{"compound": "ZnSnO2", "space_group": "Imma", "method": "PBE+D3(BJ)", "volume [Å3/atom]": 16.8}
{"compound": "InAs (indium monoarsenide)", "method": "PET-OMAD-S+D3(BJ) (machine-learned potential)", "volume [Å3/atom]": 27.4, "lab value": "volume 27.79 Å³/atom (diffraction)"}
{"compound": "YPtBi (yttrium platinum bismuth)", "space_group": "F-43m", "method": "revPBE", "volume [Å3/atom]": 25.9}
{"compound": "B2NP", "space_group": "R-3m", "method": "DFT (LDA)", "volume [Å3/atom]": 7.5}
{"compound": "SnPbO2", "space_group": "Cm", "method": "DFT (LDA)", "volume [Å3/atom]": 17.3}
{"compound": "rhombohedral KNbO3", "space_group": "R3m", "method": "PW91", "volume [Å3/atom]": 13.3, "lab value": "KNbO3 (P4mm): volume 12.98 Å³/atom (diffraction)"}
{"compound": "Nb3AlC2", "space_group": "P6_3/mmc", "method": "DFT-PBEsol", "volume [Å3/atom]": 13.2}
{"compound": "low quartz (silicon(IV) oxide)", "system": "at p = 10 GPa", "method": "PET-MAD-S 1.6 (machine-learned potential)", "volume [Å3/atom]": 10.6, "lab value": "SiO2 (P3221) at ambient pressure: volume 12.54 Å³/atom (diffraction)"}
{"compound": "InGaAl8As10", "space_group": "Cm", "system": "-1% biaxial strain in the (100) plane", "method": "PET-OMat-S (machine-learned potential)", "volume [Å3/atom]": 23.8}
{"compound": "Rb2Pt3S4", "space_group": "Fmmm", "method": "WC", "volume [Å3/atom]": 24.7, "lab value": "volume 25.59 Å³/atom (diffraction)"}
{"compound": "GaAlP2", "space_group": "R3m", "method": "PET-OMAD-S+D3(BJ) (machine-learned potential)", "volume [Å3/atom]": 19.8}
{"compound": "TiAlCo4", "space_group": "F-43m", "method": "MACE-MPA-0 (machine-learned potential)", "volume [Å3/atom]": 12.1}
{"compound": "BaSrHf2O6", "space_group": "P4/mmm", "system": "biaxially strained by -3% in the (001) plane", "method": "DFT (r2SCAN)", "volume [Å3/atom]": 13.5}
{"compound": "CdHgBr2I2", "space_group": "P-4m2", "system": "biaxially strained by -1.5% in the (001) plane", "method": "PBE+D3(BJ)", "volume [Å3/atom]": 36.4}
{"compound": "Ti3HfCN3", "space_group": "R3m", "system": "biaxially strained by +3% in the (0001) plane", "method": "PET-OMAD-S (machine-learned potential)", "volume [Å3/atom]": 10.4}
{"compound": "GeTiO4", "space_group": "F-43m", "system": "biaxially strained by -3% in the (001) plane", "method": "PET-OMat-S (machine-learned potential)", "volume [Å3/atom]": 22.8}
{"compound": "KCrSe2", "space_group": "R-3m", "system": "+1.5% biaxial strain in the (0001) plane", "method": "MACE-MPA-0 (machine-learned potential)", "volume [Å3/atom]": 24.3}
{"compound": "Zr3N2O3", "space_group": "Cmc2_1", "system": "biaxially strained by +2% in the (100) plane", "method": "MACE-MPA-0 (machine-learned potential)", "volume [Å3/atom]": 15.1}
{"compound": "CoNiGeSi", "space_group": "Pmc21", "system": "-4.5% uniaxial strain along [100]", "method": "DFT (LDA)", "volume [Å3/atom]": 11.9}
{"compound": "RbO3Cl", "space_group": "R3m", "method": "DFT-PBEsol", "volume [Å3/atom]": 17.6, "lab value": "volume 17.51 Å³/atom (diffraction)"}
{"compound": "ScTaO4 (scandium orthotantalate)", "space_group": "P-4m2", "system": "at p = 1.5 GPa", "method": "DFT (LDA)", "volume [Å3/atom]": 10.1}
{"compound": "Cu4InGa3O8", "space_group": "P-3m1", "method": "DFT (LDA)", "volume [Å3/atom]": 11.4}
{"compound": "ordered In0.6Ga0.4P", "space_group": "R3m", "method": "SevenNet-0 (machine-learned potential)", "volume [Å3/atom]": 24.2}
{"compound": "Pb3ZrNb2O9", "space_group": "Pm", "method": "DFT-PBE", "volume [Å3/atom]": 14.1}
{"compound": "Hf2P", "space_group": "P-62m", "system": "biaxially strained by +1.5% in the (0001) plane", "method": "DFT (r2SCAN)", "volume [Å3/atom]": 18.0}
{"compound": "half-Heusler ScNiSb", "space_group": "F-43m", "method": "PET-OMAD-S (machine-learned potential)", "volume [Å3/atom]": 18.3}
{"compound": "ZrSi4C3Ge2", "space_group": "R3m", "system": "at p = 6 GPa", "method": "DFT-PBEsol", "remark": "doubtful: the cells may differ in a second way, such as a distortion that only some of them made, so their differences needn't come from the stated change", "volume [Å3/atom]": 13.4}
{"compound": "SrCu2Sb2", "space_group": "P-4m2", "method": "DFT-PBE", "volume [Å3/atom]": 25.1}
{"compound": "Hf2ZrGeO8", "space_group": "I-42m", "method": "MACE-MPA-0 (machine-learned potential)", "volume [Å3/atom]": 11.1}
{"compound": "2H-carborundum", "space_group": "P6_3mc", "system": "uniaxial strain ∥ [0001]: -1%", "method": "DFT (LDA)", "volume [Å3/atom]": 10.0, "lab value": "unstrained SiC (P63mc): volume 10.34 Å³/atom (diffraction)"}
{"compound": "IrMoO5", "space_group": "Amm2", "system": "biaxially strained by +0.8% in the (001) plane", "method": "PET-OMat-S (machine-learned potential)", "volume [Å3/atom]": 13.6}
{"compound": "CuInC2O6", "space_group": "R-3", "system": "biaxially strained by +0.75% in the (0001) plane", "method": "DFT-PBE", "volume [Å3/atom]": 11.0}